DFT results

Crystal	Symmetry	Case	Theory	Result	experiment
HfSSe	-	sheet, +1.6% uniaxial strain along a shortest lattice vector	DFT (LDA)	lowest ω_opt(Γ) (< 0 if imaginary) 51.84 cm^-1	-
HgMnS2	P3m1	on the lattice of HgZnS2	WC	magnetic moment 1.25 μ_B/atom	-
κ-Al2O3	-	-	DFT-PBEsol	me* 0.37 mₑ	-
VZrTi2Si8	Amm2	-	DFT-PBEsol	atomic volume 14.2 Å^3/atom	-
Ba2ZrSnO6	P4/mmm	-	DFT-PBEsol	static dielectric constant 30.6	-
cubic perovskite LaCoO3	-	-	PET-OMat-S (machine-learned potential)	atomic volume 11.3 Å^3/atom	volume = 11.15 Å³/atom (diffraction)
Ti2NbVO8	Cmm2	-	DFT-PBE	magnetic moment 0.17 μ_B/atom	-
LaAl2N3	P-3m1	-	PET-OMAD-S (machine-learned potential)	elastic tensor component C44 69.49 GPa	-